First-principles data

## MoRhAg (Imm2, No. 44)
r²SCAN-L results
formation energy: 0.21 eV per atom

## LaY4LiS8 (I-4, No. 82)
GGA-PBEsol results
mean electronic relative permittivity: 8.473
long-wavelength refractive index (mean over directions): 2.911
birefringence (extraordinary less ordinary index): -0.003

## chalcopyrite BeGeN2
GGA-PBEsol results
elastic constant C13: 139.6 GPa
elastic constant C33: 344.2 GPa
elastic constant C44: 196.9 GPa
Poisson's ratio (Hill average): 0.209
longitudinal speed of sound in a polycrystal: 8.948 km/s
transverse speed of sound in a polycrystal: 5.425 km/s

## Pb5Ge4Si3 (P3m1, No. 156)
r²SCAN+SOC results
formation energy: 0.31 eV per atom

## LaYAl2In2 (P-3m1, No. 164), on the lattice of LaYZn2In2
r²SCAN results
density of states within about 0.2 eV of the Fermi level: 0.465 states/eV per atom
Drude plasma energy (mean over directions): 4.048 eV
Drude plasma energy (in the basal plane): 3.701 eV
Drude plasma energy (along c): 4.663 eV
resistivity times mean free path, ρλ (mean over directions): 18.14 10⁻¹⁶ Ω m²
resistivity times mean free path, ρλ (in the basal plane): 21.86 10⁻¹⁶ Ω m²

## SrCaNCl (R-3m, No. 166)
r²SCAN results
static dielectric constant: 13.1

## Zr5Al (Cmmm), on the lattice of Zr5In
GGA-PBEsol results
remark: doubtful: the average over energy may be far from the value at the Fermi level itself, and can even change the other way
density of states within about 0.2 eV of the Fermi level: 1.142 states/eV per atom

## Ni4Zn3Al (I4/mmm), at 5 GPa
HSE results
volume: 11.5 Å³ per atom

## VZn (P21/m)
PET-MAD-S 1.6 (machine-learned potential) results
bulk modulus: 150 GPa

## GeSiCSn (P3m1, No. 156), at 10 GPa
r²SCAN results
lattice constant a: 3.610 Å
lattice constant c: 6.027 Å
density: 5.649 g/cm³
mean distance to the nearest neighbour: 2.054 Å
shortest distance from Si to its first shell of neighbours: 1.870 Å
longest distance from Si to its first shell of neighbours: 1.870 Å

## Au3PtGa4 (P4/mmm, No. 123)
GGA-PBEsol results
density of states within about 0.2 eV of the Fermi level: 0.310 states/eV per atom

## LaAlSi (P-6m2, No. 187)
GGA-PBEsol results
remark: without LO-TO splitting
highest zone-center phonon: 418 cm⁻¹
measured: LaAlSi (body-centered tetragonal, LaPtGe-type, I41md): highest zone-centre phonon 422 cm⁻¹ (single crystal, 300 K, polarized Raman spectroscopy)